DFT results

compound, symmetry, method, volume per atom [Å^3/atom], measured
wurtzite-derived N₃PZn₂, -, BLYP, 11.1, -
hcp technetium, "P6₃/mmc, No. 194", revTPSS, 14.1, volume = 14.30 Å³/atom (diffraction)
Yb, Fm-3m, AM05, 33.2, Yb (P63/mmc): volume = 41.63 Å³/atom (diffraction)
rhombohedral SbI3, R-3, PBE+D3, 40.4, volume = 42.20 Å³/atom (diffraction)
CdEr₂S₄ spinel, -, RPBE, 26.1, volume = 24.42 Å³/atom (diffraction)
BiO(IO3), Pca21, r2SCAN+rVV10, 14.7, "volume = 14.96 Å³/atom (296 K, diffraction)"
hafnium indium carbide MAX phase, "P6₃/mmc, No. 194", PBE0, 17.6, -
AsCu₄KS₄, "P2₁, No. 4", r2SCAN0, 19.7, "volume = 19.65 Å³/atom (293 K, diffraction)"
B2 rhodium aluminide, -, BLYP, 14.0, -
rocksalt silver chloride, -, "PET-OMATPES (a learned potential that was trained on r2SCAN), at its own relaxed structure and not DFT's", 21.3, volume = 21.33 Å³/atom (diffraction)
HoCoO3, Pnma, r2SCAN+D4, 10.0, volume = 10.27 Å³/atom (diffraction)
AgAsSe₂, "R3̄m, No. 166", r2SCAN meta-GGA, 21.4, volume = 22.54 Å³/atom (diffraction)
lithium nitrate (LiNO₃), "R3̄c, No. 167", revPBE, 10.9, -
gold(I) iodide (AuI), "P4₂/ncm, No. 138", HSEsol, 33.3, volume = 32.48 Å³/atom (diffraction)
C₂CoLu, "Amm2, No. 38", RPBE, 11.8, -
α-cobalt orthosilicate, -, HSE06 hybrid DFT, 10.6, volume = 10.56 Å³/atom (diffraction)
Cs₂Hg₃I₈, "Cm, No. 8", LAK, 48.4, "volume = 45.23 Å³/atom (294 K, diffraction)"
Br₅RbSn₂, "I4/mcm, No. 140", HSE06 hybrid DFT, 34.9, -
sodium metasilicate (Na₂SiO₃), "Cmc2₁, No. 36", HSEsol, 12.6, volume = 12.58 Å³/atom (diffraction)
Sn2P2S6, Pc, revPBE+D3, 21.4, volume = 22.86 Å³/atom (diffraction)
ZrGeTe4, Cmc21, optB88-vdW, 30.5, "volume = 29.04 Å³/atom (150 K, diffraction)"
dolomite calcium magnesium carbonate, -, r2SCAN+D3, 10.5, volume = 10.69 Å³/atom (diffraction)
CoSn-type PbRh, -, optB86b-vdW, 21.1, volume = 20.61 Å³/atom (diffraction)
yttrium tritelluride (YTe₃), "Cmcm, No. 63", LAK, 32.4, -
NaV2O5, Pmmn, revPBE+D3, 12.0, volume = 12.12 Å³/atom (diffraction)
geikielite (magnesium titanate), -, HSE06+D3, 9.9, volume = 10.26 Å³/atom (diffraction)
tetragonal zirconium trialuminide, -, optB88-vdW, 17.5, volume = 17.28 Å³/atom (diffraction)
bunsenite (nickel oxide), -, DFT (PBEsol), 8.8, volume = 9.11 Å³/atom (diffraction)
CdCsSe₃Y, "Cmcm, No. 63", SCAN, 31.8, "volume = 30.91 Å³/atom (153 K, diffraction)"
Fe2P, P-62m, BEEF-vdW, 11.2, "volume = 11.42 Å³/atom (85 K, diffraction)"
Tl2Te3, Cc, OFR2, 34.4, volume = 32.91 Å³/atom (diffraction)
orthorhombic zinc silicon nitride, "Pna2₁, No. 33", revPBE+D3, 10.2, -